DFT results

AuGaLa4N in Cmcm, no. 63; r2SCAN; zz component of the Ga electric-field-gradient tensor in its principal axis system 3.55 ×10²¹ V/m²; electric field gradient asymmetry η at the gallium nucleus 0.15; size of the Ga NMR quadrupolar coupling CQ 14.7 MHz; maximum gallium nuclear quadrupole resonance (NQR) frequency 7.37 MHz; zz component of the N electric-field-gradient tensor in its principal axis system 2.25 ×10²¹ V/m²; electric field gradient asymmetry η at the nitrogen nucleus 0.05
Au2GeTe3 in Imm2, no. 44; r²SCAN+rVV10; calculated E_gap with SO coupling 0.00 eV
AcCsF6H2 in C2/c, no. 15; r2SCAN; formation energy from the elements -3.10 eV atom⁻¹
La2MgPt3Sn4 in P-4m2; r2SCAN; interband imaginary permittivity ε″ at 0.5 eV 41; interband imaginary permittivity ε″ at 0.75 eV 28; interband imaginary permittivity ε″ at 1 eV 18; interband imaginary permittivity ε″ at 1.25 eV 14; interband imaginary permittivity ε″ at 1.5 eV 16; interband imaginary permittivity ε″ at 2 eV 16
hexagonal AlPdTb; r2SCAN; avg. Bader charge (Tb) 1.50 e; avg. Bader charge (Pd) -2.27 e; avg. Bader charge (Al) 0.76 e
BaCu4As2 in Cmmm; r2SCAN; mean Bader atomic volume of barium 26.4 Å³; mean Bader atomic volume of copper 13.5 Å³; mean Bader atomic volume of arsenic 24.5 Å³
AsSb3Sc6Se2 in C2/m, no. 12; r2SCAN; interband imaginary permittivity ε″ at 3 eV 11; interband imaginary permittivity ε″ at 5 eV 8.0
Rh2SbSn in Pmc21, no. 26; r2SCAN; shortest Rh–Sb bond length 2.61 angstrom; shortest Rh–Sn bond length 2.62 angstrom
GaNi9Zn2 in P4/mmm, no. 123; r2SCAN; zz component of the Zn electric-field-gradient tensor in its principal axis system 0.17 ×10²¹ V/m²; electric field gradient asymmetry η at the zinc nucleus 0.00; size of the Zn NMR quadrupolar coupling CQ 0.488 MHz; maximum zinc nuclear quadrupole resonance (NQR) frequency 0.147 MHz; zz component of the Ga electric-field-gradient tensor in its principal axis system -0.35 ×10²¹ V/m²; electric field gradient asymmetry η at the gallium nucleus 0.00
ilmenite-type LiNbO3 in R-3, no. 148; GW (G0W0 from r²SCAN); calculated bandgap energy 6.03 eV; vs experimental value: LiNbO3 (R3c): band gap = 4.0 eV (approximate)
BrCl5Ru in C2/c, no. 15; r²SCAN+rVV10; mean Bader atomic volume of ruthenium 12.6 Å³; mean Bader atomic volume of bromine 31.9 Å³; mean Bader atomic volume of chlorine 26.6 Å³
huntite-type B4Fe3GdO12; r²SCAN+U; cell volume per atom 10.1 Å^3/atom; vs experimental value: volume = 9.87 Å³/atom (297 K, diffraction)